trigonal Na2Nb2Se3O (space group P3m1) / GGA-PBEsol / volume per atom: 17.5 Å³/atom
LiLuNiSn (space group F-43m) / HSE / calculated electronic band gap: 0.52 eV
monoclinic ZnPbHg6S8 (space group Pm) / PET-OMAD-S (machine-learned potential) / lowest zone-center optical phonon frequency (negative if imaginary): 16.67 cm^-1
cubic Mn2Co21B6 (space group Fm-3m) / PET-OMat-S (machine-learned potential) / volume per atom: 9.6 Å³/atom
C28H26Si2 (space group P-1) / SevenNet-0+D3(BJ) (machine-learned potential) / volume per atom: 10.8 Å³/atom; vs measured: volume = 11.02 Å³/atom (296 K, diffraction)
tetragonal Nb2MoCo (space group P4/mmm) / PBEsol+SOC / total magnetic moment per atom: 0.21 μB/atom
orthorhombic MnFePtNi5 (space group Amm2), at the lattice parameters of MnFeCoNi5 / HSE / N(E) within ~0.2 eV of EF: 0.151 states/eV per atom / spin polarisation near the Fermi level: 26.58 % / largest local magnetic moment (spin contribution): 3.947 μ_B
Cu2InBSe4 (space group Ama2) / PET-OMat-S (machine-learned potential) / heat of formation: -0.22 eV per atom
tetragonal RbF5 (space group I41/amd) / PET-MAD-S 1.6 (machine-learned potential) (remark: doubtful: it relaxed to a cell whose proportions differ from the given one's by over 8%; without LO-TO splitting) / highest Γ-point phonon frequency: 636 cm^-1
rhombohedral Ga (space group R-3m), (0001) plane strained biaxially by -1.5% / r²SCAN / calculated electronic band gap: 0.00 eV; vs measured: unstrained Ga (phase not stated): band gap = 0 eV (a metal, no gap)
RhNiCu2Al4 (space group Amm2) / optPBE-vdW / N(E) within ~0.4 eV of EF: 0.299 states/eV per atom
purple plague (AuAl2) (space group Fm-3m) / r2SCAN+D4 / N(E) within ~0.2 eV of EF: 0.293 states/eV per atom / average band velocity magnitude at EF: 11.27 10⁵ m/s / VRH shear modulus G: 45.97 GPa / E_Hill: 122.6 GPa / C11: 165.8 GPa / C12: 101.3 GPa
cubic FeW3 (space group Fm-3m) / LDA / total magnetic moment per atom: 0.45 μB/atom
orthorhombic Cd2SeS (space group Pmc21) / GGA-PBEsol / volume per atom: 26.5 Å³/atom
orthorhombic TiNbCo2Cu (space group Ama2) / HISS (remark: doubtful: it includes the strain energy of another functional's geometry) / energy per atom referenced to the Pmc21 atomic arrangement: 0.483 meV atom⁻¹
trigonal Li2TeCl6 (space group P-31c) / HSE06+D3(BJ) / me*: 1.41 m_0